Calculated properties

According to PET-MAD-S 1.6 (machine-learned potential), tetragonal La2AsF2Cl (P4mm) has a shear modulus (Hill average) of 30.54 GPa, a Young's modulus (Hill average) of 80.74 GPa, an elastic constant C11 of 119.8 GPa, an elastic constant C12 of 45.17 GPa, an elastic constant C13 of 60.11 GPa and an elastic constant C33 of 109.0 GPa.

At the PBE level, tetragonal Ge2ZrTiO6 (I4mm) (remark: doubtful: it relaxed to a cell whose proportions differ from the given one's by over 8%) shows a volume of 14.2 Å³/atom.

According to r²SCAN, hexagonal HfReSi (P-62m) has a formation energy of -0.84 eV/atom.

At the PBE level, willemite-II Si3N4 (I-43d) (remark: doubtful) shows a hole mass (harmonic mean over directions) of 1.354 m_e.

At the MACE-MPA-0 (machine-learned potential) level, tetragonal TcO2 (P42/mnm) shows a formation energy of -1.56 eV/atom. Experiment gives TcO2 (monoclinic, P21/c) a formation enthalpy of -433 kJ/mol.

According to PBE, orthorhombic Pd2Ni3 (Immm) (non-spin-polarized) has a volume of 12.7 Å³/atom.

According to WC, orthorhombic PtIrGeSi (Pmn21) has a computed band gap of 0.00 eV.

At the PBE level, orthorhombic In3Sb (Pmm2) shows a density of states within about 0.2 eV of the Fermi level of 0.500 states/eV per atom and a mean Fermi velocity of 8.296 10⁵ m/s.

At the PET-OMat-S (machine-learned potential) level, orthorhombic CoPdNi2 (Pmm2) shows a lowest optical phonon at the zone centre (negative if imaginary) of 107.4 cm⁻¹.

According to rev-vdW-DF2, FeSe (Cmme) has a volume of 18.3 Å³/atom. In experiments on FeSe (P4/nmm), the volume is 19.68 Å³/atom (293 K, diffraction).

At the PBE+D3(BJ) level, Cd2AsI (R3m) (remark: without LO-TO splitting) shows a highest zone-center phonon of 208 cm-1.

According to PET-OMAD-S (machine-learned potential), orthorhombic CoCuAl2 (Cmme) (+1.5% (001) biaxial strain) has an energy relative to the unstrained cell of 5.841 meV/atom and a mean in-plane stress, positive in tension of 4.957 GPa.